How well do first-principles methods describe EuMgNiH4 (P213)?

Volume. Measurements give 11.47 Å³/atom (diffraction). Calculations give 11.13 Å³/atom with r2SCAN.